First-principles data

DSH gives Cl3F (Cmc21) (at 4 GPa) a calculated minimum direct band gap of 5.848 eV. r2SCAN+rVV10 predicts that ordered CdS₀.₇₅Te₀.₂₅ (Cm) (-0.5% axial strain in the [100] direction) has a calculated minimum direct band gap of 0.842 eV. HSE06+D3(BJ) gives H4 In3 S4 Tl1 (P1) a calculated minimum direct band gap of 2.206 eV. BLYP gives O4 Sc2 Sr1 (Fd3̄m) (same cell size and shape as CaSc₂O₄) a calculated minimum direct band gap of 3.983 eV. HSE06 predicts that InGaAs2 (Pmc21) has a calculated minimum direct band gap of 0.712 eV. In experiments on Ga0.5In0.5As (alloy, F-43m), the band gap is 0.72 eV (polycrystal, 300 K, direct, n = 5e16 to 2.5e18 cm-3, photoconductivity). HISS+SOC predicts that WS2 (P63/mmc) (on the lattice of WSe2) has a calculated minimum direct band gap of 1.461 eV. Experiment gives unstrained WS2 (P63/mmc) a smallest direct gap of 1.97 eV (spectroscopic ellipsometry). HSE06 gives Al5P2As2Sb (I-4m2) a calculated minimum direct band gap of 1.636 eV. HSEsol gives K2 Pd1 S2 (Cmc2₁) a calculated minimum direct band gap of 2.746 eV and a reciprocal of the direction-averaged inverse hole effective mass of 1.362 mₑ. evGW@r2SCAN gives Al1 Ga2 In1 Sb4 (P4̄2m) a calculated minimum direct band gap of 0.922 eV. PBEsol+D3(BJ) gives Al1 As1 In3 P3 (Amm2) ((010) in-plane biaxial strain of +2.4%) a calculated minimum direct band gap of 0.417 eV. B1WC predicts that Cl1 Cs1 O6 Ti1 (P312) ((0001) in-plane biaxial strain of -1.2%) has a calculated minimum direct band gap of 3.064 eV. HSE06 predicts that Ba1 Cu2 Hf1 Se4 (I222) has a calculated minimum direct band gap of 2.308 eV. HSE06 predicts that Cd1 Ge1 O4 Pb1 (Pmc2₁) (remark: doubtful) has a calculated minimum direct band gap of 0.337 eV. HSE06 predicts that In1 O2 Rb1 (R3̄m) (+1.5% axial strain in the [0001] direction) has a calculated minimum direct band gap of 3.708 eV. HISS gives O6 Si2 Ti1 (P3̄1m) a calculated minimum direct band gap of 5.044 eV. HSE06+D3(BJ) gives ordered Ga₀.₈₇₅Al₀.₁₂₅S (P3m1) a calculated minimum direct band gap of 2.788 eV. HSE06 gives Al6 As1 P3 Sb2 (P3m1) (-0.5% axial strain in the [0001] direction) a calculated minimum direct band gap of 0.769 eV. r2SCAN-L predicts that Ba1 S3 Sr2 (P3̄m1) has a calculated minimum direct band gap of 2.889 eV. HSE06 predicts that S1 Se3 Te1 Zn5 (R3m) has a calculated minimum direct band gap of 1.347 eV. evGW0@PBEsol predicts that Bi1 K2 S4 Y1 (P2/m) (+2.25% [100] uniaxial strain, lateral dimensions fixed) has a calculated minimum direct band gap of 3.343 eV. HSEsol+SOC predicts that Cs3 F1 O4 Te1 (P4̄3m) ((111) in-plane biaxial strain of +3%) has a calculated minimum direct band gap of 4.916 eV. HSE06 predicts that I4 In2 Sr1 (C2/m) (-2.4% (010) biaxial strain, out-of-plane dimension fixed) has a calculated minimum direct band gap of 2.932 eV. rVV10 gives O1 Pb1 (Pnma) (at 2 gigapascals) a calculated minimum direct band gap of 1.508 eV. In experiments on O1 Pb1 (P4/nmm) at ambient pressure, the smallest direct gap is 2.84 eV (300 K, optical absorption). DD-RSH-CAM gives Hg1 K2 S1 Se3 Si1 (Cm) a calculated minimum direct band gap of 2.630 eV.